Computed values

According to SCAN, alpha-zirconium monosilicide (space group Pnma, #62) has a formation enthalpy of -0.97 eV atom⁻¹. Measurements on ZrSi (Pnma) find a formation enthalpy of -37 kcal/mol (FeB type, 298 K).

At the RPBE level, CsCl-type YAu shows a formation enthalpy of -0.86 eV atom⁻¹.

At the vdW-DF3-opt2 level, Pr2Te4O11 (space group C2/c, #15) shows a formation enthalpy of -1.96 eV atom⁻¹.

At the optB86b-vdW level, vysotskite (palladium(II) sulfide) shows a formation enthalpy of -0.41 eV atom⁻¹. As measured, it has a formation enthalpy of -75 kJ/mol.

At the BLYP level, rock-salt ytterbium monotelluride shows a formation enthalpy of -1.56 eV atom⁻¹.

At the PBE+D3 level, vacancy-ordered double perovskite cesium hexaiodotellurate shows a formation enthalpy of -0.84 eV atom⁻¹.

At the r2SCAN meta-GGA level, La4FeSb2S10 (space group Pbcm) shows a formation enthalpy of -1.64 eV atom⁻¹.

At the HSE06, corrected for spin-orbit coupling level, ytterbium(II) chloride (space group Pbca, #61) shows a formation enthalpy of -2.46 eV atom⁻¹. As measured, it has a formation enthalpy of -191.1 kcal/mol, or -2.762 eV/atom (298 K).

According to r2SCAN meta-GGA, rock-salt NaF (space group Fm-3m) has a formation enthalpy of -2.95 eV atom⁻¹. In the lab, it shows a formation enthalpy of -136 kcal/mol (NaCl type, 298 K).

According to DFT (PBE), RbSb (space group P212121, #19) has a formation enthalpy of -0.43 eV atom⁻¹. In the lab, it shows a formation enthalpy of -100 kJ/mol (298.15 K, National Bureau of Standards selected value).

According to r²SCANh, FeB-type YNi has a formation enthalpy of -0.36 eV atom⁻¹.

At the DFT (PBEsol) level, 1T-platinum(IV) sulfide shows a formation enthalpy of -0.43 eV atom⁻¹. Measurements on PtS2 (P-3m1) find a formation enthalpy of -26 kcal/mol, or -0.376 eV/atom (298 K).